Calculated properties

Ir7Sn [Fm-3m] (+0.8% strain applied along the [110] axis) was studied in GFN1-xTB (tight binding), where its volume equals 14.9 Å³ per atom. Within PET-MAD-S 1.6 (machine-learned potential), Pb2Cd2SnSe5 [P-1] (at 1 GPa) is found to have a volume of 26.0 Å³ per atom. Cu2HgSiSeTe3 [Cc] was studied in DFT (r2SCAN), where its volume equals 27.0 Å³ per atom. Ti2ZnGa [P4/mmm] ((001) in-plane biaxial strain of +1.2%) was studied in DFT (PBEsol), where its volume equals 15.1 Å³ per atom. Mn2Au3 [I4/mmm] (+2% biaxial strain in the (001) plane) was studied in DFT-LDA, where its volume equals 15.8 Å³ per atom. Within DFT (PBEsol), NpGa3 [P4/mmm] (remark: not the ground state) is found to have a volume of 18.4 Å³ per atom. Within rev-vdW-DF2, ZrSeTe [C2] (remark: doubtful: it relaxed to a cell whose proportions differ from the given one's by over 8%) is found to have a volume of 27.9 Å³ per atom. V2MoTiN4 [P-6m2] was studied in vdW-DF3-opt1, where its volume equals 9.2 Å³ per atom. Na2HgSnCl6 [R3] was studied in PET-OMat-S (machine-learned potential), where its volume equals 27.7 Å³ per atom. Within mBEEF, Mo3B2 [P4/mbm] is found to have a volume of 11.2 Å³ per atom. BaMg2LaNi [P4/mmm] was studied in DFT (r2SCAN), where its volume equals 29.4 Å³ per atom. Al4N2AsSb [P3m1] (pressurized to 15 GPa) was studied in PET-OMat-S (machine-learned potential), where its volume equals 14.3 Å³ per atom. Within PET-OMat-S (machine-learned potential), ZrPt6Ag [P4/mmm] ((001) in-plane biaxial strain of -1.2%) is found to have a volume of 16.1 Å³ per atom. In experiments on FeB2 (P6/mmm), the volume is 8.12 Å³/atom (diffraction). Within DFT-LDA, FeB2 (iron diboride) [P6/mmm] is found to have a volume of 6.8 Å³ per atom. Within DFT (r2SCAN), CaMgTi4O10 [Amm2] (-0.5% uniaxial strain along [001]) is found to have a volume of 13.9 Å³ per atom. LiBaOH [P4/nmm] was studied in DFT (PBEsol), where its volume equals 14.1 Å³ per atom. IrCu3 [C2/m] ((001) in-plane biaxial strain of +2%) was studied in DFT (r2SCAN), where its volume equals 12.5 Å³ per atom. Within DFT (PBEsol), CuZr [Pm-3m] (+1.5% strain applied along the [111] axis) is found to have a volume of 16.9 Å³ per atom. Pb3HgTe4 [P4/mmm] (pressurized to 8 GPa) was studied in PET-MAD-S 1.6 (machine-learned potential), where its volume equals 29.0 Å³ per atom. Mg4Ga2N [I41/amd] was studied in DFT (PBEsol), where its volume equals 16.1 Å³ per atom. As measured, AgAlO2 (Pna21) has a volume of 12.73 Å³/atom (diffraction). Within PET-MAD-S 1.6+D3(BJ) (machine-learned potential), AgAlO2 (silver aluminate) [Pna21] is found to have a volume of 12.6 Å³ per atom. Within DFT (PBEsol), Cu4Zn2SiGeS8 [Amm2] is found to have a volume of 18.0 Å³ per atom. Ba2CoNiSb2 [P-6m2] was studied in DFT (PBEsol), where its volume equals 27.0 Å³ per atom. ZrTi2PtSi4 [Pm] was studied in DFT (r2SCAN), where its volume equals 16.1 Å³ per atom. Fe3Ni5 [R-3m] (pressurized to 5 GPa) was studied in EAM (force field), where its volume equals 10.4 Å³ per atom. HfPdAgAl [F-43m] was studied in DFT-LDA, where its volume equals 16.2 Å³ per atom. CdRhF6 [R-3] was studied in SevenNet-0 (machine-learned potential), where its volume equals 14.7 Å³ per atom. Within HSE06+D3, POF [P21] (+2.4% uniaxial strain along [001]) is found to have a volume of 17.0 Å³ per atom. ZrCoGe2 [P4/nmm] was studied in DFT (r2SCAN), where its volume equals 16.0 Å³ per atom. Co4N [Pm-3m] (at 4 GPa) was studied in vdW-DF2, where its volume equals 10.9 Å³ per atom. Within DFT (r2SCAN), CaCu2Te2 [P-3m1] is found to have a volume of 23.8 Å³ per atom. Mg4Pd3Zn [R-3m] was studied in optB88-vdW, where its volume equals 16.4 Å³ per atom.